DFT results

InSbSeTe$_2$ (R3m) was studied in PET-MAD-S 1.6+D3(BJ) (machine-learned potential), where its E$_f$ equals -0.36 eV/atom.
CdZnSnGeO6 (R3) was studied in GGA-PBEsol (remark: doubtful: it relaxed to a cell whose proportions differ from the given one's by over 8%), where its orientationally averaged effective hole mass (harmonic average) equals 2.254 mₑ and its mixing enthalpy with respect to R3 CdZnSn$_2$O$_6$ and R3 CdZnGe$_2$O$_6$ equals 4.923 meV/atom.
a (100)-oriented B27 SiTi surface (thickness t = 9.8 Å) was studied in r²SCAN, where its surface energy per unit area equals 2.47 J/m².
TiNiAl2 (I4/mmm) was studied in LDA, where its density of states within about 0.2 eV of the Fermi energy equals 1.089 states/eV per atom, its Fermi velocity averaged over the Fermi surface equals 1.982 10⁵ m/s and its largest atomic spin magnetic moment equals 0.000 μB.
Within GGA-PBE, a neutral Sb vacancy (next to 3 Se and 3 Te) in a sheet of BiSb3Te4Se2 (20-atom cell) (remark: doubtful) is found to have a cell spin magnetic moment of 0.299 μB and a largest atomic spin magnetic moment of 0.024 μB.
Within LAK, a neutral In-on-Sb antisite in In3AlP3Sb (Amm2) (32-atom cell) (remark: doubtful: the moment doesn't fit the electron count, so bands are partly filled on this k-mesh) is found to have a cell spin magnetic moment of 0.667 μB and a largest atomic spin magnetic moment of 0.096 μB.
GeSi (Cmc2$_1$) was studied in GGA-PBEsol, where its unit-cell parameter a equals 3.901 Å, its b equals 6.754 Å, its unit-cell parameter c equals 6.443 Å, its theoretical density equals 3.941 g/cm3, its mean nearest-neighbour (NN) spacing equals 2.393 Å and its average bond length from Ge to its 4 closest atoms equals 2.398 Å.
AuNi$_2$Sn (Fm$\bar{3}$m) was studied in SevenNet-0 (machine-learned potential), where its elastic stiffness constant C$_{11}$ equals 155.0 GPa, its elastic stiffness constant C$_{12}$ equals 161.4 GPa and its elastic stiffness constant C$_{44}$ equals 33.75 GPa.
Within PBE+D3(BJ), a Br substitutional on S (site 2 of 2) in In$_4$S$_2$SeTe (P3m1) (1 of 8 replaced) is found to have a unit-cell parameter a of 4.063 Å, a unit-cell parameter c of 16.67 Å, a mean distance between the dopant and its 3 nearest neighbours of 2.844 Å and a relative change in volume per atom of 1.453 %.
a (010)-oriented Al$_2$Mg surface (Cmmm) (thickness t = 6.3 Å) was studied in GGA-PBE, where its density of states within about 0.2 eV of the Fermi energy equals 0.646 states/eV per atom.
Within GGA-PBE, the (110) surface of HfTiN2 (P4/mmm) (6.6 Å film) (remark: doubtful: it includes the strain energy of another functional's geometry) is found to have a surface energy per unit area of 1.23 J/m².
A neutral Sr vacancy (10-fold site) in Sr2Ca2Sb2O (Imm2) (35-atom cell) was studied in GGA-PBE (remark: doubtful: the moment doesn't fit the electron count, so bands are partly filled on this k-mesh), where its cell spin magnetic moment equals 0.748 μB and its largest atomic spin magnetic moment equals 0.112 μB.
MgO$_4$Pb$_3$ (I4mm) was studied in rev-vdW-DF2, where its volume equals 19.5 A^3/atom.
Within GGA-PBE, a Ge substitutional on Si in AlB2-type Si$_2$Y (25% Ge-doped) is found to have a density of states within about 0.4 eV of the Fermi energy of 0.504 states/eV per atom.
Within PET-OMAD-S (machine-learned potential), a neutral vacancy on the Se sublattice (site 1 of 3) in SSe$_3$W$_2$ (P$\bar{6}$m2) (supercell size: 36 atoms, reference: pure elements) (remark: doubtful: it includes the strain energy of another functional's geometry) is found to have a formation enthalpy of 3.16 eV.
Within LDA (VWN), CuFeY$_3$ (P6$_3$/m) is found to have a density of states within about 0.4 eV of the Fermi energy of 1.025 states/eV per atom and a largest atomic spin magnetic moment of 0.000 μB.
Within PBE0@PBE, AsAu$_3$S$_3$ (R3c) is found to have a calculated E$_g$ of 2.66 eV.
Within GGA-PBEsol, a N substitutional on O (site 2 of 3) in monoclinic Cd$_3$O$_6$Te (4.17% N-doped) is found to have a unit-cell parameter a of 5.524 Å, a b of 5.669 Å, a unit-cell parameter c of 9.780 Å, an avg. dopant–NN distance of 2.010 Å and a relative change in volume per atom of 0.333 %.
Within PET-OMat-S (machine-learned potential), CeIr$_3$ (R$\bar{3}$m) is found to have a volume of 18.1 A^3/atom. Experimentally, it has a volume of 17.65 Å³/atom (diffraction).
a (11$\bar{2}$0)-oriented Al$_2$O$_3$ surface (R3m) (thickness t = 6.0 Å) was studied in AM05, where its calculated E$_g$ (direct) equals 4.064 eV. In experiments on bulk Al2O3 (hR10, R-3c), the band gap is 8.7 eV (ceramic, >99% purity).
Within HSE06+D3(BJ), a (11$\bar{2}$0)-oriented MgO$_2$Zn surface (P3m1) (thickness t = 6.6 Å) is found to have a calculated E$_g$ of 3.82 eV. Experiment gives MgO2Zn (alloy, P63mc) a band gap of 4.5 eV (film).
A neutral vacancy on the Al sublattice (site 2 of 6) in Al$_{12}$MoTa$_2$W (Pmmm) (supercell size: 32 atoms, reference: pure elements) was studied in LAK (remark: doubtful: it includes the strain energy of another functional's geometry), where its formation enthalpy equals 0.82 eV.
a (111)-oriented face-centered cubic Au surface (thickness t = 14.2 Å) was studied in rSCAN, where its density of states within about 0.2 eV of the Fermi energy equals 0.270 states/eV per atom.
Within GGA-PBEsol, a N substitutional on O in B4 OZn (12.5% N-doped) (remark: doubtful: the moment doesn't fit the electron count, so bands are partly filled on this k-mesh) is found to have a cell spin magnetic moment of 0.609 μB and a largest atomic spin magnetic moment of 0.212 μB.
Within GGA-PBE, a (10$\bar{1}$0)-oriented BCFe surface (P6$_3$mc) (thickness t = 4.7 Å) (remark: doubtful: the cells may differ in a second way, such as a distortion that only some of them made, so their differences needn't come from the stated change) is found to have an electron work function of 4.68 eV.
Within PBE0@PBE, Cs$_2$I$_6$Sn double perovskite is found to have a calculated widest gap in the density of states around E$_F$ of 2.482 eV and a calculated energy separation between the highest filled and lowest empty states of 1.696 eV.
a (0001)-oriented C40 Si$_2$Ta surface (P6$_2$22) (thickness t = 4.4 Å) was studied in PET-MAD-S 1.6 (machine-learned potential), where its surface energy per unit area equals 2.29 J/m².
As$_3$I$_3$Te$_2$W$_4$ (Pm) was studied in PBE+D3(BJ), where its mean interlayer spacing ⟨d⟩ equals 13.26 Å.
A two-dimensional crystal of SSb$_4$Se$_5$ was studied in GGA-PBEsol, where its ionization energy equals 5.68 eV.
An Au substitutional on Rh in Al$_2$RhRu (P4/mmm) (12.5% Au-doped) was studied in GGA-PBEsol, where its density of states within about 0.4 eV of the Fermi energy equals 0.327 states/eV per atom.
Within CHGNet 0.3.0 (machine-learned potential), MoW (Imma) is found to have a volume of 16.1 A^3/atom.
Within PBE+D3(BJ), a two-dimensional crystal of SSeTi (P3m1) (1L nanosheet) is found to have an E$_f$ of -1.16 eV/atom.